Q: What does DD-r2SCANH give for CuInGeTe$_{3}$Se [P1, triclinic]?
A: The calculated minimum vertical band gap is 1.093 eV.

Experimentally, Se (P21/c) has an optical gap of 2.25 eV (optical absorption edge).
Q: What does r2SCANh give for Se [P3221]?
A: The calculated minimum vertical band gap is 1.976 eV.

Task: estimate the HSE06 result for antiperovskite Mg$_{3}$NBi (at a pressure of 5 GPa).
Answer: calculated minimum vertical band gap 1.620 eV

Task: estimate the DSH result for I3K2Rb [P-3m1].
Answer: calculated minimum vertical band gap 6.623 eV

Q: What does HSE06 give for SrThI$_{6}$ [R$\bar{3}$, rhombohedral]?
A: The calculated minimum vertical band gap is 4.230 eV.

Task: estimate the HSE06 result for NaAgLiSb [P6$_{3}$mc, hexagonal].
Answer: calculated minimum vertical band gap 0.360 eV

Experiment gives unstrained SiC (3C, F-43m) a smallest direct gap of 5.8 eV (X5v-X1c critical point transition, assigned with band calculation, reflectivity).
Q: What does PBE0 give for SiC [Imm2] (+2.25% biaxial strain in the (010) plane)?
A: The calculated minimum vertical band gap is 3.277 eV.

Q: What does r2SCAN give for Ba$_{3}$P$_{2}$O$_{2}$Se$_{6}$ [P$\bar{3}$m1, trigonal] (using the Ba$_{3}$P$_{2}$O$_{2}$S$_{6}$ cell parameters)?
A: The calculated minimum vertical band gap is 1.138 eV.

Task: estimate the r2SCAN50+SOC result for CsCdTlCl$_{6}$ [P312, trigonal] (+1.5% biaxial strain parallel to (0001)).
Answer: calculated minimum vertical band gap 6.468 eV

When AgInSe2 (I-42d) is measured, the band gap is 1.18 eV.
Task: estimate the HSE06 result for tetragonal AgInSe$_{2}$.
Answer: calculated minimum vertical band gap 0.953 eV

Q: What does PBEsol give for K$_{2}$AgSb [Cmcm, orthorhombic] ([100] axis strained uniaxially by -0.75%)?
A: The calculated minimum vertical band gap is 1.304 eV.

Q: What does r2SCAN give for InAl$_{3}$P$_{2}$Sb$_{2}$ [Cm, monoclinic] (-2% biaxial strain parallel to (001))?
A: The calculated minimum vertical band gap is 1.311 eV.

Q: What does HSE06 give for BeZnTe$_{2}$ [P$\bar{4}$m2, tetragonal]?
A: The calculated minimum vertical band gap is 2.837 eV.

Q: What does evGW0@r2SCAN give for AgLi2LaP2 [P-3m1] (-3% uniaxial strain along [0001])?
A: The calculated minimum vertical band gap is 0.725 eV.

Task: estimate the HSE06 result for SrBi$_{2}$Ga$_{2}$O$_{7}$ [R32, rhombohedral].
Answer: calculated minimum vertical band gap 4.582 eV

Task: estimate the rVV10 result for HfSn2S6 [R-3] (at 1 GPa).
Answer: calculated minimum vertical band gap 0.641 eV